Computed values

PBEsol gives AuCuNiSn (#25) a mass density of 12.14 g/cm³, a mean nearest-neighbor separation of 2.633 angstrom, an a of 4.330 angstrom, a lattice parameter b of 5.491 angstrom, a lattice constant c of 5.036 angstrom and an average Au-site bond length (12 nearest neighbors) of 2.792 angstrom.
SevenNet-l3i5+D3(BJ) (machine-learned potential) gives Al2BiPO8 (P222) (remark: without LO-TO splitting) a highest Γ-point phonon frequency of 1037 1/cm.
PBEsol predicts that Si6Ge3CSn2 (P1) (+3% biaxial strain in the (010) plane, other dimensions held) has an E_strain of 21.75 meV per atom and an average in-plane stress (tensile positive) of 5.256 GPa.
PBE predicts that MnCoNi4Al4 (#99) has an average DOS within approximately ±0.2 eV of the Fermi level of 0.489 states/eV per atom, a spin polarization near the Fermi level of 4.34 % and a largest local spin magnetic moment μ_spin of 3.237 μ_B.
LDA predicts that Mg3Cd (Pm-3m) has an average DOS within approximately ±0.2 eV of the Fermi level of 0.422 states/eV per atom and a ⟨v_F⟩ of 10.62 10⁵ m/s.
PBE0 predicts that ScB5N6 (#189) has a calculated bandgap energy of 4.5 eV.
HSE06 predicts that a sheet of BSb (+1.2% biaxial strain in its plane) has a calculated bandgap energy of 0.6 eV.
PBEsol gives Ta2Si3C5 (#119) (-0.8% equibiaxial strain in (001)) an average DOS within approximately ±0.2 eV of the Fermi level of 0.421 states/eV per atom, an E_strain of 1.477 meV per atom and an average in-plane stress (tensile positive) of -2.621 GPa.
HSE06@PBE gives ringwoodite (Mg2SiO4) a calculated minimum direct band gap of 7.065 eV. When Mg2SiO4 (Pnma) is measured, the optical gap is 8.4 eV (optical absorption and reflectivity).
PET-OMAD-S (machine-learned potential) predicts that CaF2 (Pmc21) (+2.25% shear strain between [100] and [010]) has an E_strain of 0.427 meV per atom and a shearing stress of 0.388 GPa.
PBEsol predicts that PtPdAuIn (#25) has an average DOS within approximately ±0.2 eV of the Fermi level of 0.288 states/eV per atom and a ⟨v_F⟩ of 8.297 10⁵ m/s.
PW91 gives an atomically thin sheet of Cr3Se4 an electron work function of 5.1 eV.
LDA predicts that ordered Ba0.5Ca0.5HfO3 (#123) has a Voigt–Reuss–Hill shear modulus of 96.29 GPa, an isotropic Young's modulus in the Voigt–Reuss–Hill (VRH) scheme of 246.6 GPa, an elastic modulus C11 of 391.2 GPa, an elastic modulus C12 of 90.24 GPa and an elastic modulus C13 of 81.61 GPa.
PET-OMAD-S (machine-learned potential) gives W2MoSi6 (#21) (remark: without LO-TO splitting) a highest Γ-point phonon frequency of 410 1/cm.
LDA+U gives BaFe2HfO6 (#146) a net spin moment of 0.0 μ_B/atom.
PBE predicts that Ba3In2O6 (#139) (-2.4% equibiaxial strain in (100)) has a CBM effective mass of 0.32 mₑ.
Vashishta (force field) predicts that 14H-SiC (#156) (P = 7.5 GPa) has a cell volume per atom of 10 Å³/atom. In the lab, SiC (P3m1) at ambient pressure shows a volume of 10.35 Å³/atom (diffraction).
optB88-vdW gives an atomically thin sheet of ordered Ge0.5Sn0.5S2 a conduction band minimum below the vacuum level of 5.8 eV.
SevenNet-0 (machine-learned potential) gives Fe4PtNi3 (#12) (+0.5% equibiaxial strain in (001)) an E_strain of 0.323 meV per atom and an average in-plane stress (tensile positive) of 0.869 GPa.
PBE gives Ag3VO4 (#121) (P = 4 GPa) a cell volume per atom of 15 Å³/atom. Experiment gives Ag3VO4 (C2/c) at ambient pressure a volume of 14.58 Å³/atom (100 K, diffraction).
MACE-MPA-0 (machine-learned potential) predicts that Ag2LaNdO4 (#119) has an E_form of -2.2 eV atom⁻¹.
LDA gives B2 CsH ([110], [001] shear strain component = +0.75%) (remark: doubtful) a hole conductivity effective mass (directional harmonic mean) of 0.352 mₑ.
PBE predicts that Au3Cu2Ag3 (P-4m2) (-1.5% biaxial strain in the (001) plane) (remark: doubtful: the k-mesh, or the interpolation on it, may be too coarse) has an average DOS within approximately ±0.2 eV of the Fermi level of 0.335 states/eV per atom.
PBE+D3(BJ) predicts that Sn2PtSe6 (#164) (P = 4.5 GPa) has an a of 3.786 angstrom, a lattice constant c of 15.60 angstrom, a mass density of 7.770 g/cm³, a mean nearest-neighbor separation of 2.639 angstrom, a minimum first-shell coordination distance d_min of Se of 2.516 angstrom and a maximum distance from Se to its first-shell neighbors of 2.700 angstrom.
EAM (force field) gives hcp Fe (#194) (+1.5% equibiaxial strain in (10-10)) (remark: without LO-TO splitting) a highest Γ-point phonon frequency of 311 1/cm.
PBEsol predicts that Pb2ZrTiO6 (P4/mmm) has an E_form of -2.4 eV atom⁻¹.
r2SCAN gives MoRuN (I-4m2) an a of 4.140 angstrom, a lattice constant c of 8.214 angstrom, a mass density of 9.957 g/cm³, a mean nearest-neighbor separation of 2.058 angstrom, a minimum first-shell coordination distance d_min of Ru of 2.074 angstrom and a maximum distance from Ru to its first-shell neighbors of 2.182 angstrom.
r2SCAN+D3(BJ) gives Sb2Te3 (#62) (remark: doubtful: it includes the strain energy of another functional's geometry) an E_form of -0.1 eV atom⁻¹. Experiment gives Sb2Te3 (rhombohedral, R-3m) a formation enthalpy of -56.5 kJ/mol (298 K).
LDA gives CaPbPt3O8 (R3m) (+1.5% uniaxial strain along [11-20]) an a of 6.245 angstrom, a lattice constant c of 15.44 angstrom, a mass density of 9.083 g/cm³, a mean nearest-neighbor separation of 2.062 angstrom, a minimum first-shell coordination distance d_min of Pt of 2.007 angstrom and a maximum distance from Pt to its first-shell neighbors of 2.034 angstrom.
PBEsol gives Cu3Al4 (#12) an average Cu-site bond length (12 nearest neighbors) of 2.675 angstrom.
PBE predicts that Sc2Ru3Co3C2 (#115) has a calculated bandgap energy of 0.0 eV.
LDA gives rhombohedral KNbO3 (R3m) (+1% uniaxial strain along [0001]) a calculated minimum direct band gap of 3.282 eV.